DFT results

According to GGA-PBEsol, ScTaIn2As2 (F222) has a density of electronic states g(E) within roughly 0.2 eV on either side of the Fermi level of 0.467 states/eV per atom.
At the r2SCAN meta-GGA level, Pd1 Pt1 Te2 (P-3m1) (at 4 GPa) shows a density of electronic states g(E) within roughly 0.2 eV on either side of the Fermi level of 0.470 states/eV per atom.
At the GGA-PBEsol level, Ta3 W2 (Fmmm) shows a density of electronic states g(E) within roughly 0.2 eV on either side of the Fermi level of 0.826 states/eV per atom.
According to GGA-PBEsol, Mo1 N2 Nb1 (P-3m1) (at 15 GPa) has a density of electronic states g(E) within roughly 0.2 eV on either side of the Fermi level of 0.373 states/eV per atom and a mean carrier speed at the Fermi energy of 6.401 10⁵ m/s.
At the GGA-PBE level, Ag4 Cu1 Ni1 Sn2 (Pm) shows a density of electronic states g(E) within roughly 0.2 eV on either side of the Fermi level of 0.362 states/eV per atom.
At the SCAN level, ordered Ge0.75Sn0.25 (P3m1) shows a density of electronic states g(E) within roughly 0.2 eV on either side of the Fermi level of 0.071 states/eV per atom.
According to GGA-PBE, Co2 La2 O3 Se2 (I4/mmm) (spins alternating (101) planes) has a density of electronic states g(E) within roughly 0.2 eV on either side of the Fermi level of 0.563 states/eV per atom and a maximum atom-resolved spin moment of 1.506 μ_B. Experiment gives Co2 La2 O3 Se2 (I4/mmm) an ordered moment of 3.53 μB (for Co, neutron powder diffraction).
According to PBE+D3(BJ), Ti3Se2Te4 (P3m1) (+1.5% uniaxial strain along [11-20]) has a density of electronic states g(E) within roughly 0.2 eV on either side of the Fermi level of 0.441 states/eV per atom, an E(ε) − E(0) of 1.119 meV/atom and a longitudinal stress in uniaxial tension (+) or compression (−) of 1.196 GPa.
According to GGA-PBEsol, Ag3Cu2AuSn2 (R3m) has a density of electronic states g(E) within roughly 0.2 eV on either side of the Fermi level of 0.246 states/eV per atom.
At the r2SCAN meta-GGA level, Al2 C2 Sc2 Sn1 (R3m) shows a density of electronic states g(E) within roughly 0.2 eV on either side of the Fermi level of 0.378 states/eV per atom.
According to r2SCAN+D3(BJ), Bi2CuO4 (I4/mmm) (remark: doubtful) has a density of electronic states g(E) within roughly 0.2 eV on either side of the Fermi level of 0.141 states/eV per atom.
According to TPSS, C1 Ge2 Si3 (P3m1) (at 2 GPa) has a density of electronic states g(E) within roughly 0.2 eV on either side of the Fermi level of 0.139 states/eV per atom.
At the RPBE level, Cu5 Ni1 (P4/mmm) shows a density of electronic states g(E) within roughly 0.2 eV on either side of the Fermi level of 0.515 states/eV per atom.
At the GGA-PBE level, N3 Ti2 Zr1 (P-3m1) (+1.5% biaxial strain in the (0001) plane) shows a density of electronic states g(E) within roughly 0.2 eV on either side of the Fermi level of 0.366 states/eV per atom.
At the GGA-PBE level, Al6 Cu2 Ru1 (I4/mmm) (at 3 GPa) shows a density of electronic states g(E) within roughly 0.2 eV on either side of the Fermi level of 0.411 states/eV per atom.
According to SCAN, Ba2 Nb1 O6 Ti1 (P4/mmm) (on the lattice of Sr2TiNbO6) (remark: doubtful: the k-mesh, or the interpolation on it, may be too coarse) has a density of electronic states g(E) within roughly 0.2 eV on either side of the Fermi level of 0.186 states/eV per atom.